Computed values

[r²SCAN+SOC] Mg3Zn5S7Se (space group P3m1): calculated direct gap E_g,dir = 2.213 eV
[DFT-PBEsol] zinc-blende BeS (space group F-43m), +0.75% biaxial strain in the (110) plane: calculated direct gap E_g,dir = 5.439 eV
[hybrid DFT (HSE06)] CuSSb (space group Pnma): calculated direct gap E_g,dir = 0.794 eV, reciprocal of the direction-averaged inverse hole effective mass = 0.314 m_e
[GW (G₀W₀@r²SCAN)] lithium lanthanum niobium oxide (LiLa₂NbO₆) (space group R3): calculated direct gap E_g,dir = 5.639 eV
[hybrid DFT (HSE06)] CsH₄Rb₃Se₄ (space group P1), -3% uniaxial deformation along [100], cell otherwise fixed: calculated direct gap E_g,dir = 3.668 eV
[DFT (LDA)] BaHfO₈P₂ (space group P3̄m1): calculated direct gap E_g,dir = 4.463 eV
[DD-RSH-CAM+SOC] beryllium zinc mercury telluride (BeZnHgTe₃) (space group Cc): calculated direct gap E_g,dir = 1.842 eV
[DD-r²SCANH] rubidium iridium selenide (RbIrSe₂) (space group R3̄m), with the lattice vectors of KIrSe₂: calculated direct gap E_g,dir = 2.008 eV
[hybrid DFT (HSE06)] wurtzite BeO (space group P63mc), +2.25% shear strain between [1-100] and [11-20]: calculated direct gap E_g,dir = 9.550 eV; vs experimental value: unstrained BeO (P63mc): band gap = 10.6 eV
[hybrid DFT (HSE06)] Li-V-Os-Pb compound LiVOsPb (space group F4̄3m): calculated direct gap E_g,dir = 1.254 eV, reciprocal of the direction-averaged inverse hole effective mass = 0.502 m_e
[PBE0] cubic BaF2 (space group Fm-3m): calculated direct gap E_g,dir = 9.777 eV; vs experimental value: smallest direct gap = 11.0 eV (far-UV reflectance)
[DFT (r2SCAN)] calcium aluminum arsenide (Ca₃Al₂As₄) (space group C2/c): calculated direct gap E_g,dir = 1.444 eV